First-principles data

rock-salt yttrium arsenide in Fm-3m, at 4.5 GPa by r²SCAN -> mean atomic volume 23.5 A^3/atom [measured: YAs (Fm-3m) at ambient pressure: volume 24.21 Å³/atom (diffraction)]
ordered Si0.5Ge0.5 in Pmm2, +3% biaxial strain in the (001) plane by rev-vdW-DF2 -> direction-averaged in-plane stress σ_ip (positive for tension) 3.735 GPa
ordered GaSe0.75S0.25, 2D sheet, -0.5% biaxial strain in its plane by PBEsol -> conduction-band effective mass 0.22 mₑ
ordered W0.5Mo0.5N in P-3m1, +1.6% biaxial strain in the (0001) plane by PET-OMat-S (machine-learned potential) -> mean atomic volume 10.4 A^3/atom
YGaAlN3 in P21 by SevenNet-l3i5 (machine-learned potential) -> mean atomic volume 13.2 A^3/atom
Mg2ZnCl6 in C2/m, -1% biaxial strain in the (100) plane by HSE06@PBE -> calculated electronic band gap 6.13 eV
Al2NP in R3m, -2% uniaxial strain along [1-100] by PBEsol -> mean atomic volume 14.8 A^3/atom
Mo2SSe3 in P3m1, +1.5% biaxial strain in the (0001) plane by GFN1-xTB (tight binding) (remark: doubtful: it relaxed to a cell whose proportions differ from the given one's by over 8%) -> calculated electronic band gap 0.63 eV
FeCoNi2B2 in Fmm2 by rVV10 -> net magnetic moment μ 0.49 μ_B/atom
NiCuSe2S2 in P2/m, +6.75% shear strain between [010] and [100] by PBEsol -> average nearest-neighbor distance 2.277 Å, minimum first-shell distance around Se 2.365 Å, maximum first-shell Se–neighbour separation r_max 2.436 Å
Ga2AlP3 in Cmc21, +0.8% biaxial strain in the (100) plane by revPBE -> directionally averaged hole effective mass (harmonic mean) 0.328 mₑ
WCr2B3 in Cmcm by PBE -> DOS within ~0.4 eV of E_F 0.647 states/eV per atom, E − E(Amm2 ordering) -4.413 meV/atom
strontium titanate in P63/mmc, +2.4% biaxial strain in the (0001) plane by PBEsol -> conduction-band effective mass 0.63 mₑ [measured: SrTiO3 (Pm-3m): electron mass 1.8 mₑ (roughly, a density-of-states mass, at light doping, below 9 K, from the electronic specific heat, on Nb-doped single crystals)]
anatase-type SnO2 in I41/amd, -1.5% biaxial strain in the (100) plane by PBEsol (remark: doubtful) -> directionally averaged hole effective mass (harmonic mean) 2.953 mₑ
ZrTiCo2Sb2 in P-4m2 by LDA -> B_0 161 GPa
ordered W0.4Mo0.6N in P-6m2 by MACE-MPA-0 (machine-learned potential) -> elastic tensor component C44 185.6 GPa